Computed values

orthorhombic MgSiN2 (Pna21, orthorhombic), -0.8% isotropic strain within the (001) plane | r²SCAN | cell length a: 5.230 Å | length of lattice vector b: 6.402 Å | c lattice constant: 5.007 Å | mass density: 3.186 g/cm³ | nearest-neighbor distance averaged over all atoms: 1.816 Å | shortest Si–neighbor distance in the first coordination shell: 1.729 Å; vs observed: MgSiN2 (Pna21): a = 5.282, b = 6.459, c = 4.986 Å (293 K, powder XRD, on the paper's own axes); unstrained MgSiN2 (Pna21): density 3140 kg/m³ (ceramic, 300 K)
MgZnO2 (P4/mmm, tetragonal), uniaxial strain ∥ [110]: +1% | r²SCAN | cell length a: 3.011 Å | c lattice constant: 4.222 Å | mass density: 5.279 g/cm³ | nearest-neighbor distance averaged over all atoms: 2.111 Å | shortest O–neighbor distance in the first coordination shell: 2.111 Å | maximum first-shell bond length around oxygen: 2.143 Å
BaLaF5 (C2/c, monoclinic) | r²SCAN | cell length a: 4.532 Å | length of lattice vector b: 16.77 Å | c lattice constant: 6.095 Å | mass density: 5.330 g/cm³ | nearest-neighbor distance averaged over all atoms: 2.458 Å | ∠(a, c) of the conventional cell: 92.69 °
MgAgAs-type ScAuSn | r²SCAN | cell length a: 6.469 Å | mass density: 8.847 g/cm³ | nearest-neighbor distance averaged over all atoms: 2.801 Å; vs observed: a = 6.419 Å (X-ray diffraction)
Sn5Ge2Si3 (R3m, rhombohedral), under an applied pressure of 1 GPa | GGA-PBEsol | cell length a: 4.212 Å | c lattice constant: 52.90 Å | mass density: 5.045 g/cm³ | nearest-neighbor distance averaged over all atoms: 2.557 Å | shortest Ge–neighbor distance in the first coordination shell: 2.537 Å | maximum first-shell bond length around germanium: 2.644 Å
CsKRb2Li4Te4 (I4mm, tetragonal), -1.5% isotropic strain within the (001) plane | r²SCAN | cell length a: 6.905 Å | c lattice constant: 16.28 Å | mass density: 3.771 g/cm³ | nearest-neighbor distance averaged over all atoms: 3.121 Å | shortest Cs–neighbor distance in the first coordination shell: 3.731 Å | maximum first-shell bond length around cesium: 3.796 Å
Rb2TeS2 (Cmc21, orthorhombic) | HSE | cell length a: 7.773 Å | length of lattice vector b: 10.86 Å | c lattice constant: 7.958 Å | mass density: 3.586 g/cm³ | nearest-neighbor distance averaged over all atoms: 2.818 Å
Sc2InAlN4 (P4mm, tetragonal), +1.5% isotropic strain within the (001) plane | HSE | cell length a: 3.209 Å | c lattice constant: 8.715 Å | mass density: 5.323 g/cm³ | nearest-neighbor distance averaged over all atoms: 2.108 Å | shortest In–neighbor distance in the first coordination shell: 2.155 Å | maximum first-shell bond length around indium: 2.280 Å
Co4HfZrSi4 (Cmmm, orthorhombic) | r²SCAN | cell length a: 5.246 Å | length of lattice vector b: 9.573 Å | c lattice constant: 5.246 Å | mass density: 7.787 g/cm³ | nearest-neighbor distance averaged over all atoms: 2.351 Å
CrB4 (Immm, orthorhombic), uniaxial strain ∥ [100]: -1.6% | r²SCAN | cell length a: 2.803 Å | length of lattice vector b: 4.746 Å | c lattice constant: 5.469 Å | mass density: 4.348 g/cm³ | nearest-neighbor distance averaged over all atoms: 1.794 Å | shortest B–neighbor distance in the first coordination shell: 1.720 Å; vs observed: CrB4 (Immm): a = 2.872, b = 4.748, c = 5.486 Å (293 K, diffraction, on the paper's own axes); unstrained CrB4 (orthorhombic, Pnnm): density 4.25 g/cm³
FePd (I41/amd, tetragonal), -0.5% isotropic strain within the (001) plane | r²SCAN | cell length a: 3.740 Å | c lattice constant: 7.842 Å | mass density: 9.824 g/cm³ | nearest-neighbor distance averaged over all atoms: 2.645 Å | shortest Fe–neighbor distance in the first coordination shell: 2.645 Å | maximum first-shell bond length around iron: 2.709 Å
GaAlB2N4 (Cm, monoclinic), -1.6% isotropic strain within the (100) plane | r²SCAN | cell length a: 10.50 Å | length of lattice vector b: 2.797 Å | c lattice constant: 4.927 Å | mass density: 4.465 g/cm³ | nearest-neighbor distance averaged over all atoms: 1.655 Å | shortest N–neighbor distance in the first coordination shell: 1.521 Å
La3CoSn (Pm-3m, cubic), -1.6% isotropic strain within the (111) plane | r²SCAN | cell length a: 5.245 Å | mass density: 6.844 g/cm³ | nearest-neighbor distance averaged over all atoms: 2.833 Å | shortest La–neighbor distance in the first coordination shell: 2.622 Å | maximum first-shell bond length around lanthanum: 2.622 Å | strain perpendicular to the (111) plane: 0.963 %
Rb2PtSe2 (Immm, orthorhombic), +1.2% isotropic strain within the (100) plane | r²SCAN | cell length a: 3.781 Å | length of lattice vector b: 7.731 Å | c lattice constant: 10.30 Å | mass density: 5.781 g/cm³ | nearest-neighbor distance averaged over all atoms: 2.904 Å | shortest Pt–neighbor distance in the first coordination shell: 2.498 Å
GeSi8C (R3m) | r²SCAN | cell length a: 3.728 Å | c lattice constant: 45.93 Å | mass density: 2.787 g/cm³ | nearest-neighbor distance averaged over all atoms: 2.225 Å | shortest Si–neighbor distance in the first coordination shell: 1.912 Å | maximum first-shell bond length around silicon: 2.389 Å
Cd4ZnSe2Te3 (R3m) | r²SCAN | cell length a: 4.451 Å | c lattice constant: 54.66 Å | mass density: 5.608 g/cm³ | nearest-neighbor distance averaged over all atoms: 2.667 Å
Cs2PdH4 (P42/mnm, tetragonal) | r²SCAN | cell length a: 6.202 Å | c lattice constant: 8.920 Å | mass density: 3.642 g/cm³ | nearest-neighbor distance averaged over all atoms: 2.079 Å | shortest H–neighbor distance in the first coordination shell: 1.648 Å | maximum first-shell bond length around hydrogen: 1.649 Å
NiAgIn4 (P4/mmm, tetragonal), under an applied pressure of 3 GPa | r²SCAN | cell length a: 4.367 Å | c lattice constant: 6.553 Å | mass density: 8.315 g/cm³ | nearest-neighbor distance averaged over all atoms: 2.676 Å | shortest Ni–neighbor distance in the first coordination shell: 2.648 Å | maximum first-shell bond length around nickel: 2.648 Å
CaZrHf2O7 (C2, monoclinic), +1% isotropic strain within the (001) plane | HSE | cell length a: 6.884 Å | length of lattice vector b: 9.361 Å | c lattice constant: 5.416 Å | mass density: 5.800 g/cm³ | nearest-neighbor distance averaged over all atoms: 2.004 Å | shortest O–neighbor distance in the first coordination shell: 1.950 Å
CaCu4P2 (R-3m, rhombohedral), +1% isotropic strain within the (0001) plane | r²SCAN | cell length a: 4.033 Å | c lattice constant: 22.22 Å | mass density: 5.668 g/cm³ | nearest-neighbor distance averaged over all atoms: 2.430 Å | shortest P–neighbor distance in the first coordination shell: 2.330 Å | maximum first-shell bond length around phosphorus: 2.351 Å
MgCdS2 (P-4m2, tetragonal) | r²SCAN | cell length a: 4.085 Å | c lattice constant: 11.50 Å | mass density: 3.474 g/cm³ | nearest-neighbor distance averaged over all atoms: 2.487 Å
chalcopyrite ZnSnP2, uniaxial strain ∥ [110]: +1.5% | r²SCAN | cell length a: 5.693 Å | c lattice constant: 11.24 Å | mass density: 4.484 g/cm³ | nearest-neighbor distance averaged over all atoms: 2.417 Å | shortest Zn–neighbor distance in the first coordination shell: 2.382 Å | maximum first-shell bond length around zinc: 2.393 Å; vs observed: unstrained ZnSnP2 (chalcopyrite, I-42d): a = 5.651, c = 11.302 Å (ordered, X-ray diffraction), density 4.53 g/cm³ (from lattice constants)
Ti2Pt2Ni2InAl (P-4m2, tetragonal) | r²SCAN | cell length a: 4.243 Å | c lattice constant: 6.515 Å | mass density: 10.55 g/cm³ | nearest-neighbor distance averaged over all atoms: 2.623 Å | shortest Pt–neighbor distance in the first coordination shell: 2.594 Å | maximum first-shell bond length around platinum: 3.001 Å
Ta2W4Mo (R-3m) | r²SCAN | cell length a: 4.507 Å | c lattice constant: 19.53 Å | mass density: 17.30 g/cm³ | nearest-neighbor distance averaged over all atoms: 2.730 Å | shortest Mo–neighbor distance in the first coordination shell: 2.759 Å | maximum first-shell bond length around molybdenum: 2.759 Å
Hf2CoN (Cmcm, orthorhombic), uniaxial strain ∥ [010]: -1.6% | r²SCAN | cell length a: 3.142 Å | length of lattice vector b: 15.54 Å | c lattice constant: 4.490 Å | mass density: 13.03 g/cm³ | nearest-neighbor distance averaged over all atoms: 2.304 Å | shortest Co–neighbor distance in the first coordination shell: 2.473 Å
CdZn2Te3 (Cc) | r²SCAN | cell length a: 7.659 Å | length of lattice vector b: 13.30 Å | c lattice constant: 7.644 Å | mass density: 5.656 g/cm³ | nearest-neighbor distance averaged over all atoms: 2.676 Å | ∠(a, c) of the conventional cell: 109.2 °
Hf4BN3 (Pm-3m, cubic) | r²SCAN | cell length a: 4.580 Å | mass density: 13.25 g/cm³ | nearest-neighbor distance averaged over all atoms: 2.290 Å
AgSeO3 (P21/m, monoclinic), +1.5% isotropic strain within the (001) plane | HSE | cell length a: 5.501 Å | length of lattice vector b: 7.119 Å | c lattice constant: 6.770 Å | mass density: 6.018 g/cm³ | nearest-neighbor distance averaged over all atoms: 1.846 Å | shortest O–neighbor distance in the first coordination shell: 1.641 Å
Cs2AuH (R-3m) | HSE | cell length a: 4.854 Å | c lattice constant: 24.54 Å | mass density: 4.615 g/cm³ | nearest-neighbor distance averaged over all atoms: 3.393 Å
SrLaAuSTe2 (Cmcm, orthorhombic) | r²SCAN | cell length a: 4.415 Å | length of lattice vector b: 14.66 Å | c lattice constant: 10.92 Å | mass density: 6.683 g/cm³ | nearest-neighbor distance averaged over all atoms: 2.807 Å
LaHf2Zn3In6 (C2/m, monoclinic) | r²SCAN | cell length a: 10.85 Å | length of lattice vector b: 6.238 Å | c lattice constant: 7.578 Å | mass density: 8.944 g/cm³ | nearest-neighbor distance averaged over all atoms: 2.983 Å | ∠(a, c) of the conventional cell: 90.09 °
lonsdaleite-type Sn | r²SCAN | cell length a: 4.630 Å | c lattice constant: 7.626 Å | mass density: 5.570 g/cm³ | nearest-neighbor distance averaged over all atoms: 2.840 Å | shortest Sn–neighbor distance in the first coordination shell: 2.840 Å | maximum first-shell bond length around tin: 2.854 Å; vs observed: Sn (white (β), I41/amd): density 7.28 g/cm³ (298 K)